Simulation summary

Yb2Ni12P7 (space group P-6) by B3LYP -> magnetic moment 0.00 μ_B/atom
hausmannite (Mn3O4) by r2SCAN+U (remark: in its own antiferromagnetic order) -> magnetic moment 0.00 μ_B/atom [experimental value: saturation moment per atom 0.267 μB (in a field of 10 kOe)]
CdS4Yb2 (space group Fd-3m) by vdW-DF2 (remark: in its own antiferromagnetic order) -> magnetic moment 0.00 μ_B/atom
La5Ge3 (space group P63/mcm) by rVV10 -> magnetic moment 0.00 μ_B/atom
Ni3Si (space group Pm-3m) by GGA-PBEsol -> magnetic moment 0.00 μ_B/atom
hexagonal MnO3Y (space group P63cm) by LDA (remark: in its own antiferromagnetic order) -> magnetic moment 0.00 μ_B/atom [experimental value: MnO3Y (hexagonal, P63cm): saturation moment per atom 0.04 μB (in a saturating field, average per Mn over oxygen-deficient strained film on Al2O3 with coexisting ferromagnetic and antiferromagnetic regions, SQUID magnetometry)]
magnesiochromite (Cr2MgO4) by PBE+D3 (remark: in its own antiferromagnetic order) -> magnetic moment 0.00 μ_B/atom
MAX-phase CGeV2 by revPBE+D3 -> magnetic moment 0.00 μ_B/atom
Ni2Mo3O8 (space group P63mc) by vdW-DF3-opt2 -> magnetic moment 0.00 μ_B/atom
NiNb2O6 (space group Pbcn) by r2SCAN0 -> magnetic moment 0.22 μ_B/atom
Heusler Cu2InMn by SCAN -> magnetic moment 1.01 μ_B/atom [experimental value: saturation moment per atom 0.988 μB (Heusler, 0 K)]
half-Heusler MnPtSn (space group F-43m) by HSE -> magnetic moment 1.47 μ_B/atom [experimental value: net moment 1.14 μB/atom]
α-C2Ce by optB86b-vdW -> magnetic moment 0.00 μ_B/atom
Au2V (space group Cmcm) by vdW-DF3-opt2 (remark: in its own antiferromagnetic order) -> magnetic moment 0.00 μ_B/atom
La3Ni (space group Pnma) by AM05 -> magnetic moment 0.00 μ_B/atom
Magnéli phase O9V5 by GGA-PBE -> magnetic moment 0.50 μ_B/atom